PET-MAD-S 1.6+D3(BJ) (machine-learned potential) run on ordered Cd0.25Zn0.75S (P3m1) finished: energy of formation = -0.98 eV/atom
rev-vdW-DF2 run on rocksalt GeS finished: volume = 19.8 Å³/atom; vs measured: GeS (Pnma): volume 20.54 Å³/atom (diffraction)
DFT-PBE run on BaCrSb2 (I4/mmm), -0.75% [001] uniaxial strain finished: volume = 30.4 Å³/atom
DFT-PBEsol run on Ta2O5 (Cmmm), +0.75% uniaxial strain along [010] (remark: doubtful) finished: mean electron mass = 0.40 m_e